Simulation summary

BLYP run on indium gallium zinc oxide (InGaZnO4) in #160, under biaxial strain of -3% in the (11-20) plane finished: energy relative to the unstrained cell = 15.50 meV/atom, mean in-plane stress, positive in tension = -6.465 GPa
HSEsol run on Mn3Ga2Si in Cmmm, on the lattice of Mn3Al2Si finished: calculated band gap = 0.00 eV
HLE17 run on sodium zinc tin telluride (Na2ZnSnTe4) in #82 finished: calculated smallest direct gap = 1.566 eV
HSE06 run on SiGe in P-4m2, +0.5% biaxial strain in the (100) plane finished: onset of strong absorption (10 per μm) = 2.735 eV, reflectance at 589 nm = 34.34 %, refractive index at 589 nm = 3.831, extinction coefficient at 589 nm = 0.028, refractive index at 193 nm = 1.114, extinction coefficient at 193 nm = 2.966
PBEsol run on Zr-Ni-Cu compound Zr2Ni3Cu3 in #155 finished: formation energy = -0.32 eV per atom
r²SCAN+rVV10 run on PdGeTe3 in #12 finished: median energy of the optical transitions = 2.347 eV
TM run on In2AlGaSe4 in P1 finished: hole mass (harmonic mean over directions) = 0.307 m_e
r2SCAN run on B19 VPt in Pmma, at 5 GPa finished: density of states within about 0.2 eV of the Fermi level = 0.941 states/eV per atom, mean Fermi velocity = 3.331 10⁵ m/s
r2SCAN run on cesium potassium yttrium bromide (Cs2KYBr6) in #225, under biaxial strain of +2.4% in the (001) plane (remark: doubtful) finished: electron effective mass = 1.43 electron masses
MACE-MPA-0 (machine-learned potential) run on MgScZr in I4mm finished: lowest optical phonon at the zone centre (negative if imaginary) = 159.3 cm⁻¹
PBEsol run on VRuCoNi in Pmmm finished: bulk modulus = 265 GPa
HSE06 run on roquesite (CuInS2), uniaxially strained by +3% along [100] finished: calculated band gap = 1.16 eV; vs expt.: unstrained CuInS2 (I-42d): band gap 1.56 eV
WC run on Ir-Co-Zn compound IrCoZn2 in #123 finished: magnetic moment = 0.25 μB per atom
PBEsol+DMFT run on V-Ag-Zn compound VAg5Zn4 in #123 finished: largest lasting moment of a d shell in the paramagnet = 2.433 μB, largest instantaneous moment of a d shell = 2.911 μB
DD-r²SCANH run on Cs2SH2Br4 in #139 finished: calculated band gap = 2.15 eV
rev-vdW-DF2 run on gold chloride (AuCl3) in #14, uniaxially strained by -1.5% along [100] finished: volume = 26.1 Å³ per atom; vs expt.: unstrained AuCl3 (P21/c): volume 26.81 Å³/atom (diffraction)